With OFR2, we obtain for Nb2Pt7 (C2/m) a density of states within about 0.2 eV of the Fermi level of 0.792 states/eV per atom.
Calculations on Sc4RhCo2Mg (R-3m) (on the lattice of Sc4RhCo2Zn) with DFT-r2SCAN yield a density of states within about 0.2 eV of the Fermi level of 0.360 states/eV per atom.
Calculations on Ga4N2PAs (Cm) with TASK yield a density of states within about 0.2 eV of the Fermi level of 0.065 states/eV per atom.
With optB86b-vdW, we obtain for Y3RuTl3Ge2 (P-62m) a density of states within about 0.2 eV of the Fermi level of 0.381 states/eV per atom.
Calculations on Au4Mn2Li3 (C2/m) with DFT-r2SCAN yield a density of states within about 0.2 eV of the Fermi level of 0.344 states/eV per atom, a spin polarisation near the Fermi level of -24.54 % and a largest spin moment on one atom of 3.996 μB.
Calculations on 1T-SiTe2 with r2SCAN+rVV10 yield a density of states within about 0.2 eV of the Fermi level of 0.413 states/eV per atom and a mean Fermi velocity of 5.123 10⁵ m/s.
With mTASK, we obtain for SmSF (P4/nmm) a density of states within about 0.2 eV of the Fermi level of 1.023 states/eV per atom, a spin polarisation near the Fermi level of 99.90 % and a largest spin moment on one atom of 5.103 μB.
With DFT-PBEsol, we obtain for Co2Ag3Cu2 (C2/m) a density of states within about 0.2 eV of the Fermi level of 0.978 states/eV per atom, a spin polarisation near the Fermi level of -69.78 % and a largest spin moment on one atom of 1.627 μB.
With DFT-r2SCAN, we obtain for Au6InSb (Pmm2) (remark: doubtful: the k-mesh, or the interpolation on it, may be too coarse) a density of states within about 0.2 eV of the Fermi level of 0.291 states/eV per atom.
Calculations on Fe3Sn (Pm-3n) with r2SCAN+rVV10 yield a density of states within about 0.2 eV of the Fermi level of 0.364 states/eV per atom, a spin polarisation near the Fermi level of -38.31 % and a largest spin moment on one atom of 2.824 μB. Experiment gives Fe3Sn (P63/mmc) an ordered moment of 2.2 μB (for Fe, saturation magnetisation).
With DFT-r2SCAN, we obtain for HfTiNbGe (P4mm) a density of states within about 0.2 eV of the Fermi level of 0.712 states/eV per atom, a mean Fermi velocity of 3.455 10⁵ m/s, a shear modulus (Hill average) of 48.32 GPa, a Young's modulus (Hill average) of 129.7 GPa, an elastic constant C11 of 176.8 GPa and an elastic constant C12 of 133.6 GPa.
With DFT-PBEsol, we obtain for Zr5TaSi4 (P4/m) (+1.2% biaxial strain in the (001) plane) a density of states within about 0.2 eV of the Fermi level of 0.628 states/eV per atom, an energy relative to the unstrained cell of 4.151 meV/atom and a mean in-plane stress, positive in tension of 3.120 GPa.
With vdW-DF-cx, we obtain for AgZn5 (Cmmm) a density of states within about 0.2 eV of the Fermi level of 0.285 states/eV per atom.
Calculations on KAgCl3 (R-3c) (-0.8% biaxial strain in the (0001) plane) with DFT (LDA) yield a density of states within about 0.2 eV of the Fermi level of 0.275 states/eV per atom, an energy relative to the unstrained cell of 0.484 meV/atom and a mean in-plane stress, positive in tension of -0.419 GPa.
Calculations on Ba2CuO2Cl2 (I4/mmm) (on the lattice of Sr2CuO2Cl2) with r2SCAN+rVV10 yield a density of states within about 0.2 eV of the Fermi level of 0.114 states/eV per atom.
With DFT-r2SCAN, we obtain for Ru4IrCoSi2 (P-4m2) a density of states within about 0.2 eV of the Fermi level of 0.835 states/eV per atom, a spin polarisation near the Fermi level of 8.16 % and a largest spin moment on one atom of 1.877 μB.
With HISS, we obtain for Gd2Zn2Cu (C2/m) a density of states within about 0.2 eV of the Fermi level of 0.576 states/eV per atom, a spin polarisation near the Fermi level of -0.14 % and a largest spin moment on one atom of 7.292 μB.
Calculations on Ti4Ru5Al (P4/mmm) (+1.2% uniaxial strain along [100]) with OFR2 yield a density of states within about 0.2 eV of the Fermi level of 0.243 states/eV per atom.
With HSEsol, we obtain for FeNiPt2 (P-1) a density of states within about 0.2 eV of the Fermi level of 0.311 states/eV per atom, a spin polarisation near the Fermi level of -17.99 % and a largest spin moment on one atom of 3.603 μB.
With DFT-PBEsol, we obtain for WNbPt2 (Cmmm) a density of states within about 0.2 eV of the Fermi level of 0.755 states/eV per atom, a mean Fermi velocity of 4.225 10⁵ m/s, a shear modulus (Hill average) of 144.2 GPa, a Young's modulus (Hill average) of 371.5 GPa, a Poisson's ratio (Hill average) of 0.288 and a longitudinal speed of sound in a polycrystal of 5.194 km/s.
With DFT-r2SCAN, we obtain for PtAs (P63/mmc) a density of states within about 0.2 eV of the Fermi level of 0.477 states/eV per atom, a mean Fermi velocity of 6.639 10⁵ m/s, a shear modulus (Hill average) of 22.87 GPa, a Young's modulus (Hill average) of 65.42 GPa, an elastic constant C11 of 191.4 GPa and an elastic constant C12 of 131.5 GPa.
With MS2, we obtain for ordered HgAlSe0.5Te1.5 (C2) a density of states within about 0.2 eV of the Fermi level of 0.412 states/eV per atom.
With DFT-HSE06, we obtain for LuNiC2 (P4/nmm) a density of states within about 0.2 eV of the Fermi level of 0.281 states/eV per atom, a shear modulus (Hill average) of 97.72 GPa, a Young's modulus (Hill average) of 249.6 GPa, an elastic constant C11 of 295.7 GPa, an elastic constant C12 of 149.3 GPa and an elastic constant C13 of 98.69 GPa.
Calculations on In2B2NAs3 (Amm2) with MVS yield a density of states within about 0.2 eV of the Fermi level of 0.366 states/eV per atom.